crystal & symmetry & case & experiment & method & remark & result \\
\hline
Ge$_5$TeSe$_4$ & #12 & at 3 gigapascals & - & DFT-PBEsol & - & mean atomic volume 21 Å³ per atom \\
BaLuP$_2$O$_8$ & #164 & +1% equibiaxial strain in (0001) & - & BEEF-vdW & - & mean atomic volume 17 Å³ per atom \\
Pb$_2$Hg$_3$SeTe$_4$ & #71 & - & - & DFT-HSE06 & doubtful: it includes the strain energy of another functional's geometry & enthalpy of formation -0.2 eV atom⁻¹ \\
Ba2SrCaTe4 & P2/m & - & - & WC & - & mean atomic volume 37 Å³ per atom \\
ScInAl$_2$O$_6$ & #8 & - & - & DFT-r2SCAN & doubtful & direction-averaged hole mass m$_h$ (harmonic mean) 2.199 m0 \\
RuNi2Ge4 & R-3m & - & - & PET-OMat-S (machine-learned potential) & - & enthalpy of formation -0.2 eV atom⁻¹ \\
Sb2InSn & Cmmm & - & - & DFT-PBEsol & - & enthalpy of formation 0.0 eV atom⁻¹ \\
BaMgO$_2$ & #123 & - & - & r2SCAN+rVV10 & - & mean atomic volume 17 Å³ per atom \\
MoAu$_5$ & #189 & +2% equibiaxial strain in (0001) & - & DFT-r2SCAN & - & mean atomic volume 18 Å³ per atom \\
Ta$_8$Pb & #139 & - & - & PET-OMat-S (machine-learned potential) & without LO-TO splitting & top zone-centre optical mode 166 cm-1 \\
InGaNSb & #156 & at 12 gigapascals & - & DFT-PBEsol & - & D(E) averaged from about 0.2 eV below to about 0.2 eV above E$_F$ 0.270 states/eV per atom \\
ScInPbCl$_6$ & #149 & - & - & DFT-r2SCAN & - & mean atomic volume 32 Å³ per atom \\
ZrTeSe & #164 & - & - & vdW-DF & - & theoretical bandgap energy 0.0 eV \\
Ca$_4$MgCdP$_2$As$_2$ & #8 & +1% equibiaxial strain in (001) & - & r2SCANh & - & theoretical direct gap E$_g$,dir 2.229 eV \\
Pt$_2$Cu$_4$Al$_9$ & #164 & - & - & LAK & doubtful: it includes the strain energy of another functional's geometry & enthalpy of formation -0.5 eV atom⁻¹ \\
Hf$_3$NiO & #63 & - & - & DFT-HSE06 & - & D(E) averaged from about 0.2 eV below to about 0.2 eV above E$_F$ 0.441 states/eV per atom \\
TaSi$_3$C$_2$Ge$_2$ & #115 & - & - & RPA@r2SCAN & - & enthalpy of formation 0.2 eV atom⁻¹ \\
alpha-Zn3P2 & P42/nmc & - & band gap = 1.5 eV (tetragonal, direct) & revPBE0 & - & theoretical bandgap energy 1.7 eV \\
La2As4O8BrCl & I4/mmm & - & - & MACE-MPA-0 (machine-learned potential) & - & minimum optical phonon frequency ω$_{min}$ at the Γ point (imaginary modes negative) -366.1 cm-1 \\
Hf$_5$ZrSe$_8$ & #1 & under uniaxial strain of +0.5% in the [001] direction & - & DFT-r2SCAN & - & mean atomic volume 22 Å³ per atom \\
Al$_5$N$_3$As$_2$ & #5 & - & - & DFT-PBEsol & - & isotropic shear modulus μ (Hill approximation) 66.29 GPa; aggregate Young's modulus Y (VRH) 169.7 GPa; Poisson's ratio (Hill) 0.280; theoretical Vickers hardness (H$_v$, empirical model) 10.01 GPa; polycrystalline longitudinal sound velocity 7.558 km s⁻¹ \\
W$_4$Ru$_2$CoCu & #38 & - & - & DFT-PBEsol & - & mean atomic volume 14 Å³ per atom \\
CaMn$_2$O$_5$ & #59 & under uniaxial strain of +2% in the [001] direction & - & DFT-r2SCAN & - & maximum site-projected spin moment 2.680 μB; energy difference ΔE with respect to the unstrained lattice 0.848 meV/atom; longitudinal stress in uniaxial tension (+) or compression (−) 0.883 GPa \\
BaHgAsF & #129 & - & - & PET-MAD-S 1.6 (machine-learned potential) & - & bulk elastic modulus 42 GPa \\
HfNb$_4$Se$_7$Te$_3$ & #156 & - & - & DFT (LDA) & - & D(E) averaged from about 0.4 eV below to about 0.4 eV above E$_F$ 0.521 states/eV per atom \\
Zr$_5$CrN$_6$ & #12 & - & - & DFT-r2SCAN & not the ground state & magnetic moment 0.2 Bohr magnetons per atom \\
C2H5O3Re & P21/c & at 1.5 GPa & C2H5O3Re (P21/c): a = 6.421 Å (single crystal, 150 K, single-crystal X-ray diffraction, on the paper's own axes) & HSE06+D3 & - & cell parameter a 6.234 Å; unit-cell parameter b 4.954 Å; c lattice constant 15.18 Å; crystal density 3.908 g/cc; mean nearest-neighbour distance 1.314 Å; shortest O nearest-neighbour distance 1.703 Å \\
Sr$_4$MgZn$_3$ & #139 & - & - & DFT-PBEsol & - & D(E) averaged from about 0.4 eV below to about 0.4 eV above E$_F$ 0.747 states/eV per atom; total energy with respect to the P4/mmm-ordered phase -4.209 meV/atom \\
Na2BaIrO4 & I-4m2 & - & - & DFT-HSE06 & - & maximum site-projected spin moment 1.715 μB \\
quaternary Heusler CrFeCoGe & #216 & -1.6% equibiaxial strain in (001) & - & MACE-MPA-0 (machine-learned potential) & - & mean atomic volume 12 Å³ per atom \\
BaCdAsF & #129 & under uniaxial strain of -1.5% in the [001] direction & - & DFT-PBEsol & - & minimum optical phonon frequency ω$_{min}$ at the Γ point (imaginary modes negative) 60.27 cm-1 \\
Hf$_3$Au$_3$Zn$_3$Al$_2$Ga & #2 & - & - & DFT-r2SCAN & - & D(E) averaged from about 0.4 eV below to about 0.4 eV above E$_F$ 0.418 states/eV per atom \\